DFT (PBE) gives an ultrathin sheet of Hf1 O2 a valence band maximum below the vacuum level of 7.88 eV.
PBE+U predicts that Cr2 La8 Ni2 O17 (C2, #5) has a lattice constant a of 11.29 Å, a unit-cell parameter b of 11.20 Å, a length of lattice vector c of 6.827 Å and a cell angle beta (conventional cell) of 113.9 deg.
PBE+D2 predicts that Mn1 P1 Te3 (C2/m, #12) has a density of electronic states g(E) within roughly 0.2 eV on either side of the Fermi level of 0.412 states/eV per atom and a largest local spin magnetic moment μ_spin of 2.632 μ_B.
DFT (PBE) gives alpha-quartz GeO₂ (P3₂21, #154) ((0001)-plane biaxial strain: -1.2%) a strain perpendicular to the (0001) plane of 0.610 %.
MACE-MPA-0 (machine-learned potential) predicts that tetragonal CuMnAs ((001)-plane biaxial strain: -1.5%) has a strain energy per atom of 1.464 meV per atom and a mean biaxial stress (tension positive) of -1.123 GPa.
r2SCAN meta-GGA predicts that Fe7 Ru1 (P6̄m2, #187) has a density of electronic states g(E) within roughly 0.2 eV on either side of the Fermi level of 1.078 states/eV per atom.
TPSS predicts that tetragonal PbTiO3 (P4mm) has a computed bandgap of 1.72 eV.
DFT (PBEsol) gives ZrTi3Si8 (C222) a volume of 14.5 Å³ per atom.
PET-MAD-S 1.6 (machine-learned potential) gives NbW6 (Fmmm) a volume of 16.2 Å³ per atom.
CHGNet 0.3.0 (machine-learned potential) predicts that L12 PtFe3 (Pm-3m) (remark: without LO-TO splitting) has a maximum zone-center phonon frequency (no LO-TO splitting) of 92 cm-1.
GW (G0W0 from PBE) predicts that Cu2 S1 (Pn3̄m, #224) has a computed direct band gap of 1.795 eV. As measured, Cu2 S1 (γ (chalcocite), P21/c) has a smallest direct gap of 1.7 eV (film, 300 K, transmission and reflection).
DFT (PBE) predicts that In2AuP3 (P3m1) has a density of electronic states g(E) within roughly 0.2 eV on either side of the Fermi level of 0.495 states/eV per atom.
DFT (PBEsol) predicts that SiO2 (C2) has a volume of 17.4 Å³ per atom. Measurements on SiO2 (P3221) find a volume of 12.56 Å³/atom (diffraction).
DFT (PBE) gives Au1 Co1 Mg1 (Amm2, #38) (under an applied pressure of 2.5 GPa) a lattice constant a of 4.304 Å, a unit-cell parameter b of 8.517 Å, a length of lattice vector c of 5.027 Å, a crystallographic density Dx of 10.10 g cm⁻³, a mean NN distance of 2.592 Å and a shortest Mg–X distance (X in the first shell) of 2.673 Å.
r2SCAN+rVV10 gives Bi1 Ni1 Se3 (C2/m, #12) (under an applied pressure of 4.5 GPa) a volume of 21.4 Å³ per atom.
DFT (PBEsol) predicts that AlScTa2O8 (P2) (+3% uniaxial strain along [001]) has a distance from Sc to its farthest first-shell neighbor of 2.126 Å and an average transverse strain of -0.846 %.
MACE-MPA-0 (machine-learned potential) gives In3 P2 Sb1 (I4̄m2, #119) an elastic stiffness c44 of 30.07 GPa, a VRH Poisson's ratio of 0.323, an empirically estimated Vickers hardness of 3.396 GPa, a polycrystalline longitudinal sound velocity of 4.168 km s⁻¹, a polycrystalline transverse sound velocity of 2.133 km s⁻¹ and a ΘD (elastic) of 230.1 K.
PET-OMAD-S (machine-learned potential) predicts that Al2 Ga1 (I4/mmm, #139) (under an applied pressure of 7.5 GPa) has a volume of 15.2 Å³ per atom.
r2SCAN meta-GGA gives Ag1 Ni1 Zr2 (P4/mmm, #123) a density of electronic states g(E) within roughly 0.2 eV on either side of the Fermi level of 1.040 states/eV per atom and a ⟨vF⟩ of 4.105 10⁵ m/s.
PBE+D3(BJ) predicts that Al1 Cu1 Te2 (Amm2, #38) (remark: doubtful) has a length of lattice vector c of 13.65 Å.
DFT (PBE) predicts that Mo1 N1 (P6₃/mmc, #194) ((0001)-plane biaxial strain: +0.8%) has a volume of 10.2 Å³ per atom. Experiment gives unstrained Mo1 N1 (P63mc) a volume of 10.01 Å³/atom (diffraction).
r2SCAN meta-GGA gives Al1 In3 N6 Sc2 (C2/m, #12) a lattice constant a of 5.547 Å, a unit-cell parameter b of 9.633 Å, a length of lattice vector c of 5.510 Å, a crystallographic density Dx of 6.525 g cm⁻³, a mean NN distance of 2.184 Å and a cell angle beta (conventional cell) of 109.5 deg.
r2SCAN+rVV10 gives As1 Ga1 P2 S6 (R3, #146) (remark: without LO-TO splitting) a maximum zone-center phonon frequency (no LO-TO splitting) of 550 cm-1.
RPBE predicts that an ultrathin sheet of ordered Cd₀.₇₅Zn₀.₂₅Cl₂ has a computed bandgap of 4.43 eV.